DFT (r2SCAN) gives SrIF in Pnma a total magnetic moment per atom of 0.00 μ_B/atom. hybrid DFT (HSE06) gives KClF₆ in R3̄m a calculated min. direct gap of 4.41 eV. hybrid DFT (HSE06) gives CdInBr3 in Pnma an atomic volume of 32.2 A^3/atom. DFT (r2SCAN) predicts that Na₂Sn₂O₃ in Pmc2₁ has an atomic volume of 17.8 A^3/atom. DFT (r2SCAN) gives Ca2Ge in Fm-3m a formation energy per atom of -0.72 eV/atom. hybrid DFT (HSE06) predicts that Cu₇Hg₂Ga₇Cl₃₂ in P1 has a calculated band gap of 1.37 eV. rev-vdW-DF2 gives Ba2AuI2 in R-3m an atomic volume of 44.9 A^3/atom. r²SCAN+rVV10 predicts that Ba₃MgSe₂S₃ in P6₃/mcm has an atomic volume of 26.3 A^3/atom. DFT (r2SCAN) predicts that Ru2Rh5Sn in P4/mmm has an atomic volume of 14.4 A^3/atom. DFT-PBE gives WCo₃ in Pm3̄m an atomic volume of 11.6 A^3/atom. When WCo3 (P63/mmc) is measured, the volume is 11.69 Å³/atom (diffraction). HSE (33% exact exchange) with PBEsol spin-orbit shift predicts that CuI, doped with 10^15.1 cm⁻³ Li and 10^15 cm⁻³ Cd, grown at 285 °C with anion share 1 has an acceptor energy level of 0.150 eV. r²SCAN+rVV10 gives Tl₂O in R3̄m a ρ of 10.41 g cm⁻³, an E_hull (compound itself excluded from the hull) of -84 meV per atom and an atomisation energy per atom of 3.20 eV/atom. Experimentally, Tl2O (rhombohedral, R-3m) has a density of 10.36 g/cm³. G0W0@r²SCAN predicts that KCl₃ in Pa3̄ has a calculated difference between the direct and fundamental G0W0 band gaps without excitonic effects of 0.02 eV. DFT-PBE predicts that Cs3Ba5Au10Sn2 in R-3m has a calculated band gap of 0.00 eV. DFT-PBE predicts that the Li₅Pt₂ (110) surface in Cmmm (remark: perhaps lowered by a distortion) has a surface energy γ of 0.63 J/m2. DFT (r2SCAN) predicts that InAlS₃ in I4₁/amd has a compression modulus of 64 GPa.